Computed values

With r2SCAN meta-GGA, we obtain for MgCd3S2Se2 (space group Fmm2) a calculated maximum gap around the Fermi energy of 1.747 eV and a calculated energy separation between the highest filled and lowest empty states of 1.747 eV.
With DD-r²SCANH, we obtain for an arsenic-on-oxygen substitution (next to 2 V) in HfV2O7 (space group Pa-3, cubic) (substituted fraction x = 1/28) a calculated maximum gap around the Fermi energy of 1.702 eV, a calculated energy separation between the highest filled and lowest empty states of 0.000 eV, a cell spin magnetic moment of 1 μB and a highest spin moment of any atom of 0.490 μB.
With HSE06 hybrid DFT, we obtain for neutral antisite arsenic on the aluminum sublattice (site 5 of 5) in InAl5As5Sb (space group Pm, monoclinic) (supercell size: 24 atoms) a calculated maximum gap around the Fermi energy of 0.571 eV and a calculated energy separation between the highest filled and lowest empty states of 0.571 eV.
Calculations on neutral antisite nitrogen on the carbon sublattice in Cs2LiCoC6N6 (space group Fm-3m, cubic) (supercell size: 32 atoms) with HISS yield a calculated maximum gap around the Fermi energy of 3.990 eV, a calculated energy separation between the highest filled and lowest empty states of 3.990 eV, a cell spin magnetic moment of 1 μB and a highest spin moment of any atom of 0.772 μB.
With HSE06 hybrid DFT, we obtain for La2OS2 (space group Ibam, orthorhombic) a calculated maximum gap around the Fermi energy of 1.926 eV and a calculated energy separation between the highest filled and lowest empty states of 1.926 eV.
Calculations on Se substituting for S in Ag2HgGeSTe3 (space group Cm) (1 in 4) with GW (G₀W₀@r²SCAN) yield a calculated maximum gap around the Fermi energy of 0.482 eV and a calculated energy separation between the highest filled and lowest empty states of 0.482 eV.
With r²SCAN+D4, we obtain for neutral interstitial mercury in Cd5Hg2Se7 (space group P1, triclinic) (supercell size: 28 atoms) a calculated maximum gap around the Fermi energy of 0.243 eV and a calculated energy separation between the highest filled and lowest empty states of 0.243 eV.
Calculations on a phosphorus-on-nitrogen substitution (next to 4 In and 2 Sc) in YSc4In3N8 (space group P2/m, monoclinic) (substituted fraction x = 1/16) with HSE06 hybrid DFT yield a calculated maximum gap around the Fermi energy of 1.636 eV and a calculated energy separation between the highest filled and lowest empty states of 1.636 eV.
Experiment gives undoped ZrSiO4 (I41/amd) a band gap of 7.1 eV (estimate from synchrotron-excited luminescence spectra). With DFT (PBEsol), we obtain for a gallium-on-silicon substitution in zircon-type ZrSiO4 (substituted fraction x = 1/6) a calculated maximum gap around the Fermi energy of 4.567 eV and a calculated energy separation between the highest filled and lowest empty states of 0.000 eV.
With DFT (PBEsol), we obtain for a barium-on-lanthanum substitution in LaTaO4 (space group Cmc21, orthorhombic) (substituted fraction x = 1/4) a calculated maximum gap around the Fermi energy of 3.233 eV and a calculated energy separation between the highest filled and lowest empty states of 0.000 eV.
With B3LYP, we obtain for Ge substituting for Sn in Ag2ZnSnS4 (space group I-42m) (1 in 4) a calculated maximum gap around the Fermi energy of 1.636 eV and a calculated energy separation between the highest filled and lowest empty states of 1.636 eV.
With HSE06 hybrid DFT, we obtain for NaNiAsO4 (space group P-1) a calculated maximum gap around the Fermi energy of 4.529 eV, a calculated energy separation between the highest filled and lowest empty states of 4.529 eV and a highest spin moment of any atom of 1.754 μB.
With r2SCAN meta-GGA, we obtain for neutral antisite arsenic on the aluminum sublattice (site 2 of 3) in Ga2Al3P4As (space group Imm2, orthorhombic) (supercell size: 30 atoms) a calculated maximum gap around the Fermi energy of 0.651 eV.
Experiment gives undoped ZnGeP2 (I-42d) a band gap of 2.0 eV (single crystal, absorption edge and electroreflectance). With DD-RSH-CAM, we obtain for an iridium-on-zinc substitution in chalcopyrite ZnGeP2 (substituted fraction x = 1/8) a calculated maximum gap around the Fermi energy of 0.484 eV, a calculated energy separation between the highest filled and lowest empty states of 0.000 eV and a highest spin moment of any atom of 0.340 μB.
Calculations on a cobalt-on-cadmium substitution in CdIn2O4 (space group I41/amd, tetragonal) (substituted fraction x = 1/4) with HSE06 hybrid DFT (remark: doubtful) yield a calculated maximum gap around the Fermi energy of 1.879 eV.
Calculations on In5Ga3TeSe7 (space group P3m1, trigonal) with HSE06+D3(BJ) yield a calculated maximum gap around the Fermi energy of 0.723 eV and a calculated energy separation between the highest filled and lowest empty states of 0.723 eV.
As measured, Si3N4 (Fd-3m) has a band gap of 4.85 eV (powder, soft X-ray emission and absorption). With HSE06 hybrid DFT, we obtain for gamma-Si3N4 (space group Fd-3m) a calculated maximum gap around the Fermi energy of 4.816 eV and a calculated energy separation between the highest filled and lowest empty states of 4.816 eV.
When Na4MgSi2Se6 (C2) is measured, the band gap is 2.85 eV (monoclinic). Calculations on Na4MgSi2Se6 (space group C2, monoclinic) with HSE06 hybrid DFT yield a calculated maximum gap around the Fermi energy of 3.773 eV and a calculated energy separation between the highest filled and lowest empty states of 3.773 eV.
Calculations on a neutral oxygen vacancy (next to 2 Cd and 4 Mg) in ordered Mg0.5Cd0.5O (space group Pmmn, orthorhombic) (supercell size: 32 atoms) with DFT-LDA yield a calculated maximum gap around the Fermi energy of 1.170 eV and a calculated energy separation between the highest filled and lowest empty states of 1.170 eV.
Calculations on a neutral Se vacancy (site 2 of 4) in Cd7HgS4Se4 (space group P1) (32-atom cell) with evGW0@r²SCAN yield a calculated maximum gap around the Fermi energy of 1.943 eV and a calculated energy separation between the highest filled and lowest empty states of 1.943 eV.
With HSE06 hybrid DFT, we obtain for a germanium-on-tellurium substitution in stannite Cu2CdSiTe4 (space group I-42m, tetragonal) (with 5% germanium) (remark: doubtful) a calculated maximum gap around the Fermi energy of 0.753 eV and a calculated energy separation between the highest filled and lowest empty states of 0.753 eV.
With HSE06 hybrid DFT, we obtain for Si substituting for N (site 1 of 8) in ScInN2 (space group R3m) (1 in 24) (remark: doubtful: a hybrid seldom loses a moment, so this one has probably kept a false state from its start) a calculated maximum gap around the Fermi energy of 0.537 eV, a calculated energy separation between the highest filled and lowest empty states of 0.000 eV, a cell spin magnetic moment of 0.000 μB and a highest spin moment of any atom of 0.000 μB.
When undoped MgTi2O5 (Cmcm) is measured, the band gap is 3.6 eV (298 K). With HSE06 hybrid DFT, we obtain for a copper-on-magnesium substitution in karrooite (MgTi2O5) (substituted fraction x = 1/6) a calculated maximum gap around the Fermi energy of 3.725 eV, a calculated energy separation between the highest filled and lowest empty states of 3.725 eV, a cell spin magnetic moment of 1 μB and a highest spin moment of any atom of 0.766 μB.
With OFR2, we obtain for Na20Pd10S19O (space group Cm, monoclinic) a calculated maximum gap around the Fermi energy of 1.015 eV and a calculated energy separation between the highest filled and lowest empty states of 1.015 eV.
Calculations on a vanadium-on-tantalum substitution in thoreaulite (Ta2SnO6) (substituted fraction x = 1/8) with DFT (PBEsol) yield a calculated maximum gap around the Fermi energy of 1.129 eV and a calculated energy separation between the highest filled and lowest empty states of 1.129 eV.
With r²SCAN+rVV10, we obtain for a bismuth-on-selenium substitution in W2SSeTe2 (space group P3m1, trigonal) (substituted fraction x = 1/4) a calculated maximum gap around the Fermi energy of 0.411 eV and a calculated energy separation between the highest filled and lowest empty states of 0.000 eV.
With LAK, we obtain for MgPb2SnS4 (space group P-1, triclinic) a calculated maximum gap around the Fermi energy of 0.926 eV and a calculated energy separation between the highest filled and lowest empty states of 0.926 eV.
Calculations on a sulfur-on-bromine substitution (site 2 of 2) in Cs5HBr4 (space group Fmmm, orthorhombic) (substituted fraction x = 1/12) with r²SCAN+D3(BJ) (remark: doubtful: the cell isn't fully relaxed) yield a calculated maximum gap around the Fermi energy of 3.189 eV and a calculated energy separation between the highest filled and lowest empty states of 0.000 eV.
Experimentally, Tl4SiS4 (phase not stated) has a band gap of 2.2 eV. With HSE06 hybrid DFT, we obtain for Tl4SiS4 (space group Cc, monoclinic) a calculated maximum gap around the Fermi energy of 2.664 eV and a calculated energy separation between the highest filled and lowest empty states of 2.664 eV.
Calculations on Ag2ZnSnS2Te2 (space group Fmm2, orthorhombic) with HSE06 hybrid DFT yield a calculated maximum gap around the Fermi energy of 0.276 eV and a calculated energy separation between the highest filled and lowest empty states of 0.276 eV.
Calculations on Cu2ZrSSeTe (space group P-1, triclinic) with HSE06 hybrid DFT yield a calculated maximum gap around the Fermi energy of 0.789 eV and a calculated energy separation between the highest filled and lowest empty states of 0.789 eV.
Calculations on Bi substituting for Sn in SnSi3Ge4 (space group Fmm2) (1 in 4) with HSE06 hybrid DFT yield a calculated maximum gap around the Fermi energy of 0.513 eV and a calculated energy separation between the highest filled and lowest empty states of 0.000 eV.